{"formula": "Heusler Co2FeGe", "sg": "Fm-3m", "xc": "PBE", "remark": "doubtful", "density of states within about 0.4 eV of the Fermi energy [states/eV per atom]": 0.699, "degree of spin polarisation around EF [%]": -42.32}
{"formula": "AlCdC2Ni6", "sg": "P4/mmm", "case": "superlattice, 2/2 stacking", "xc": "MACE-MPA-0 (machine-learned potential)", "formation energy per atom [eV/atom]": -0.10}
{"formula": "Ni2InSb", "sg": "Pmn21", "xc": "r2SCAN", "density of states within about 0.4 eV of the Fermi energy [states/eV per atom]": 0.363}
{"formula": "PdPtNi2Zn4", "sg": "Pmmm", "case": "1 + 1 superlattice", "xc": "PBEsol", "density of states within about 0.4 eV of the Fermi energy [states/eV per atom]": 0.314}
{"formula": "CoNiSSe", "sg": "P3m1", "case": "superlattice, 3/3 stacking", "xc": "PBE", "atomic volume [A^3/atom]": 14.1}
{"formula": "rhombohedral NiS", "xc": "r2SCAN", "density of states within about 0.4 eV of the Fermi energy [states/eV per atom]": 0.502}
{"formula": "ordered YTa0.5Nb0.5O4", "sg": "P1", "case": "superlattice, 1/1 stacking", "xc": "PW91", "remark": "doubtful: it includes the strain energy of another functional's geometry", "formation energy per atom [eV/atom]": -3.21}
{"formula": "YNbO4", "sg": "P2/c", "xc": "MACE-MPA-0 (machine-learned potential)", "atomic volume [A^3/atom]": 12.7, "expt.": "YNbO4 (C2/c): volume 12.22 Å³/atom (diffraction)"}
{"formula": "In2SeS", "case": "sheet, two layers, turned 180°, Se over In", "xc": "HSE06@PBE", "remark": "doubtful", "electron affinity χ [eV]": 4.64}
{"formula": "FeBr2", "case": "2D form, bilayer, 180° twist, Br on top of Br", "xc": "rev-vdW-DF2", "unit-cell parameter a [angstrom]": 3.667, "mean nearest-neighbor separation [angstrom]": 2.601, "geometric thickness (center to center of the outermost atoms) [angstrom]": 9.786, "centre-to-centre interlayer spacing [angstrom]": 6.762}
{"formula": "MoSeTe", "case": "2D form, 180°-twisted bilayer, Se-on-Te stacking", "xc": "HSE06", "calculated smallest valence-to-conduction band gap at the same k-point [eV]": 1.297}
{"formula": "Ag2CoSn", "sg": "Pm", "xc": "r2SCAN", "magnetic moment per atom [μB/atom]": 0.42}
{"formula": "YInAlN3", "sg": "P3m1", "xc": "mBJ", "hole effective mass (harmonic mean over directions) [m0]": 0.815}
{"formula": "TiSe2", "case": "2D form, 180°-twisted bilayer, Se-on-Ti stacking", "xc": "PBE", "VBM depth below vacuum [eV]": 5.92}
{"formula": "ZrTaCN", "sg": "P4/mmm", "xc": "optB88-vdW", "remark": "doubtful: it includes the strain energy of another functional's geometry", "formation energy per atom [eV/atom]": -1.31}
{"formula": "LiAu3", "sg": "P63/mmc", "xc": "RPBE", "remark": "doubtful: it includes the strain energy of another functional's geometry", "formation energy per atom [eV/atom]": -0.30}
{"formula": "ScInGaAlO6", "sg": "R3", "case": "superlattice, 1/1 stacking", "xc": "revPBE", "calculated band gap [eV]": 3.24}
{"formula": "PbSnSTe", "sg": "R3m", "xc": "PBE", "unit-cell parameter a [angstrom]": 4.388, "c-axis lattice parameter [angstrom]": 21.60, "D_calc [g/cm3]": 6.716, "mean nearest-neighbor separation [angstrom]": 3.021, "mean bond length at the S site for 6-fold coordination [angstrom]": 3.001}
{"formula": "ordered Ba0.5Sr0.5TiO3", "sg": "P4/mmm", "case": "superlattice, 1/1 stacking", "xc": "PBE", "atomic volume [A^3/atom]": 12.7}
{"formula": "ordered AlP0.5As0.25Sb0.25", "sg": "I-4", "xc": "PBEsol", "remark": "doubtful", "electron effective mass m* [m0]": 0.25}
{"formula": "CrPI", "case": "2D form, two monolayers in the same orientation, phosphorus above chromium", "xc": "LDA", "density of states within about 0.2 eV of the Fermi energy [states/eV per atom]": 0.648, "degree of spin polarisation around EF [%]": 67.04, "maximum local spin moment [μB]": 2.063, "binding energy per unit area between the two layers [J/m²]": 0.527}
{"formula": "Co3SiGe", "sg": "P-6m2", "case": "superlattice, 1/1 stacking", "xc": "PBEsol", "density of states within about 0.4 eV of the Fermi energy [states/eV per atom]": 0.996, "degree of spin polarisation around EF [%]": -34.20, "maximum local spin moment [μB]": 0.752}
{"formula": "MoS2", "case": "2D form", "xc": "PBE", "remark": "doubtful: it includes the strain energy of another functional's geometry", "formation energy per atom [eV/atom]": -0.90}
{"formula": "LiScSe2", "sg": "P-6m2", "xc": "PBEsol", "D_calc [g/cm3]": 3.692, "mean nearest-neighbor separation [angstrom]": 2.622, "unit-cell parameter a [angstrom]": 4.559, "c-axis lattice parameter [angstrom]": 5.244, "mean bond length at the Se site for 5-fold coordination [angstrom]": 2.628}